| Formula | Symmetry | System | lab value | Functional | Remark | Result |
|---|---|---|---|---|---|---|
| MoTiSi2 | Pmm2 | - | - | PBE | doubtful: it includes the strain energy of another functional's geometry | energy of formation -0.38 eV/atom |
| ScZnInO4 | R3m | +1.5% biaxial strain in the (0001) plane | - | PBEsol | - | energy relative to the unstrained cell 5.171 meV/atom; mean in-plane stress, positive in tension 4.446 GPa |
| SnSiC2 | P-6m2 | - | - | GW (G0W0 from PBE) | - | calculated smallest direct gap 1.102 eV |
| MoTi2Se6 | C2/m | - | - | LDA | doubtful: it includes the strain energy of another functional's geometry | energy of formation -0.91 eV/atom |
| NbBa2InO6 | P4/mmm | - | - | r²SCAN | doubtful | hole mass (harmonic mean over directions) 0.629 m_e |
| NiCo3Ru3 | R3m | uniaxially strained by +1.5% along [0001] | - | PBEsol | - | volume 12.0 Å³/atom |
| CrAgS2 | R3m | (0001) in-plane biaxial strain of +2% | - | PBE+U | - | net moment 0.75 μB/atom |
| BN | P63/mmc | +2% biaxial (0001) strain at constant perpendicular cell length | - | rVV10 | - | lowest optical phonon at the zone centre (negative if imaginary) 35.64 cm⁻¹ |
| Nb2TaSe6 | C2/m | (001) in-plane biaxial strain of +3% | - | PBE+D3(BJ) | - | density of states within about 0.2 eV of the Fermi level 0.519 states/eV per atom; energy relative to the unstrained cell 17.61 meV/atom; mean in-plane stress, positive in tension 4.359 GPa |
| BaH2Cu3V2O10 | C2/m | (010) in-plane biaxial strain of +1% | unstrained BaH2Cu3V2O10 (C2/m): volume 11.64 Å³/atom (diffraction) | PBEsol | - | volume 11.6 Å³/atom |
| MoSnS4 | - | freestanding sheet | - | PBE | - | electron affinity 5.74 eV |
| MoTaV2P4 | P-6m2 | (0001) in-plane biaxial strain of -3% | - | PBE | - | strain normal to the (0001) plane 2.276 % |
| LaB6 | Pm-3m | uniaxially strained by -0.75% along [001] | unstrained LaB6 (Pm-3m): volume 10.26 Å³/atom (diffraction) | SCAN | - | volume 10.1 Å³/atom |
| TaHfVC3 | P-3m1 | uniaxially strained by +1.6% along [0001] | - | PBE | - | lattice constant a 3.143 Å; lattice constant c 15.49 Å; density 11.19 g/cm³; mean distance to the nearest neighbour 2.203 Å; shortest distance from Hf to its first shell of neighbours 2.269 Å; longest distance from Hf to its first shell of neighbours 2.319 Å |
| Cd2SSe | P3m1 | +3% uniaxial strain along [0001] | - | Stillinger-Weber (force field) | - | energy relative to the unstrained cell 7.113 meV/atom; uniaxial stress, positive in tension 2.900 GPa |
| Mg4SeTe3 | P3m1 | (0001) in-plane biaxial strain of +1.5% | - | LDA | - | mean electronic relative permittivity 5.484 |